Simulation summary

HfTiZr₂O₈ in I4̄2m, +2.25% biaxial strain in the (001) plane by DFT (PBEsol) => atomic volume 11 Å3/atom
CaMgTa2N4 in I-4m2, -2.25% biaxial strain in the (001) plane by DFT (PBE) => atomic volume 11 Å3/atom
Ag2Co2AlGaO6 in Pmm2, no spin by DFT (PBE) => mean density of states in a window of roughly ±0.4 eV centred on EF 0.465 states/eV per atom, energy relative to the ferromagnetically initialized state 457.2 meV per Co atom
YCoGe5 in P4/mmm by DFT (PBE) => atomic volume 18 Å3/atom
NbSi3C2Ge2 in P3m1, at 4 GPa by DFT (PBE) => a-axis length 3.077 Å, lattice parameter c 13.79 Å, ρ 5.086 g/cc, average distance from each atom to its closest neighbor 2.113 Å, average distance from the Nb site to its 10 nearest neighbors 2.910 Å
Sn (tin) in Pm3̄m by DFT (LDA) => elastic stiffness constant C44 6.75 GPa, VRH Poisson's ratio 0.360 [lab value: Sn (I41/amd): Poisson's ratio = 0.36]
Bi₂Sr₂MgCu₂O₈ in I4/mmm, at 4.5 GPa by PBE+D3 => atomic volume 14 Å3/atom
NbWSSe₃ in P3m1, -1% biaxial strain in the (0001) plane by PBE+D3(BJ) => mean density of states in a window of roughly ±0.2 eV centred on EF 0.463 states/eV per atom
GeSi₃ in R3m, +2% biaxial strain in the (0001) plane by Tersoff (force field) (remark: without LO-TO splitting) => highest Γ-point phonon frequency 501 cm⁻¹ [lab value: Si0.75Ge0.25 (diamond-type random alloy, Fd-3m): highest zone-centre phonon = 502 cm⁻¹ (film, 300 K, Raman scattering)]
CoNiSi₄ in R3̄m, +3% uniaxial strain along [0001], other dimensions held by DFT (PBEsol) => calculated band gap Eg 0.0 eV
CsRbLi₄Br₆ in C2/m by DFT (PBE) => calculated min. direct gap 4.210 eV
EuPdCdCu in F-43m by rSCAN => average electron speed at the Fermi level 2.704 10⁵ m/s, maximum local spin moment 6.419 μ_B
Ga₄GeTe₇ in P3̄m1 by rev-vdW-DF2 => atomic volume 27 Å3/atom
epsilon-iron monosilicide in P2₁3 by DFT (r2SCAN) => lowest optical phonon frequency at Γ (imaginary shown as negative) 231.9 cm⁻¹
Sr₂TiRuO₆ in I4/m, on the lattice of Sr2HfRuO6 by DFT (PBE) => magnetic moment per atom 0.2 μB per atom
Li8ZrO6 in R-3 by DFT (PBEsol) => atomic volume 9 Å3/atom
LiCdPO₄ in I4̄, -1.6% biaxial strain in the (110) plane by MACE-MPA-0 (machine-learned potential) => total energy per atom referenced to zero strain 1.777 meV per atom, avg. in-plane stress (+ = tension) -1.298 GPa
SnSi₂Ge₃ in P3m1, +1% uniaxial strain along [0001], other dimensions held by DFT (LDA) => lowest optical phonon frequency at Γ (imaginary shown as negative) 50.39 cm⁻¹
Sr₂NI (strontium nitride iodide) in R3̄m by DFT (PBE) => enthalpy of formation -1.1 eV atom⁻¹
3R-niobium diselenide, -4.5% biaxial strain in the (0001) plane by GFN1-xTB (tight binding) => atomic volume 16 Å3/atom [lab value: unstrained NbSe2 (R3m): volume = 21.62 Å³/atom (diffraction)]
K₂CuSb in Cmcm, +1% biaxial strain in the (001) plane by DFT (r2SCAN) => a-axis length 10.65 Å, lattice parameter b 7.975 Å, lattice parameter c 6.186 Å, ρ 3.330 g/cc, average distance from each atom to its closest neighbor 3.037 Å, shortest Sb nearest-neighbour distance 2.504 Å
AgCrO₂ (silver chromite) in C2/m, -1.5% biaxial strain in the (010) plane by DFT (PBEsol) => maximum local spin moment 2.636 μ_B, total energy per atom referenced to zero strain 6.136 meV per atom, avg. in-plane stress (+ = tension) -5.531 GPa
Bi₂SSeTe, 2D sheet, -1.5% biaxial strain in its plane by HSE03 => calculated band gap Eg 1.8 eV
Pb2STe in P4/mmm by SCAN => enthalpy of formation -0.4 eV atom⁻¹